Calculated properties

At the DFT-LDA level, the (100) surface of C54 TiGe2 (Fddd) (3.7 Å film) shows a mean nearest-neighbour (NN) spacing of 2.492 Å, a vertical distance between the film's topmost and bottommost nuclei of 2.362 Å and a minimum interatomic distance of 2.425 Å.
At the DFT-LDA level, an Al$_{\mathrm{Ge}}$ center (site 1 of 5) in ordered Ge$_{2.5}$Si$_{0.5}$N$_{4}$ (Pm) (site fraction 1/10) (remark: doubtful) shows a total spin magnetic moment of the cell of 0.257 μ_B and a maximum spin magnetic moment on a single atom of 0.160 μ_B.
At the RPBE level, copper indium telluride(11$\bar{2}$0) surface (P3m1) (8.8 Å thick) shows a CBM depth below vacuum of 4.15 eV.
According to DFT (PBEsol), FeGeSi(010) surface (Ima2) (8.5 Å thick) has a net spin moment of 0.32 μB/atom.
At the SevenNet-0 (machine-learned potential) level, ordered Ge$_{0.25}$Sn$_{0.25}$Si$_{0.5}$O$_{2}$ (Pmmm) shows an enthalpy of formation of -2.00 eV atom⁻¹.
According to DFT (PBE), an isolated sheet of WSSe (remark: doubtful) has an IP of 5.80 eV.
Experimentally, Th3Si2 (P4/mbm) has a volume of 25.50 Å³/atom (diffraction). According to SevenNet-0 (machine-learned potential), Th3Si2 (P4/mbm) has a cell volume per atom of 25.6 Å^3/atom.
At the BLYP+D3(BJ) level, a Sb$_{\mathrm{Cd}}$ center (site 2 of 4) in ordered CdSe$_{0.75}$Te$_{0.25}$ (P3m1) (site fraction 1/16) (remark: doubtful: the moment doesn't fit the electron count, so bands are partly filled on this k-mesh) shows a total spin magnetic moment of the cell of 0.554 μ_B and a maximum spin magnetic moment on a single atom of 0.241 μ_B.
According to DFT (PBE), beta-silicon carbide(110) surface (H-terminated 12.3 Å slab) has a CBM depth below vacuum of 3.27 eV.
According to PBE0@PBE, Na2Bi2S3Te (Cm) has a calculated E$_{g}$^dir of 2.552 eV.
At the PBE+D3(BJ) level, a neutral v$_{\mathrm{As}}$ center (site 3 of 3) in ordered GaAs$_{0.6}$Sb$_{0.4}$ (Cm) (30-atom supercell, referenced to the pure elements) (remark: doubtful: it includes the strain energy of another functional's geometry) shows a formation energy E$_{f}$ of 2.36 eV.
At the DFT (r2SCAN) level, an O$_{\mathrm{N}}$ center (site 2 of 4) in Ti$_{8}$N$_{5}$ (P$\bar{4}$m2) (site fraction 1/10) shows a density of states within about 0.4 eV of the Fermi energy of 0.570 states/eV per atom.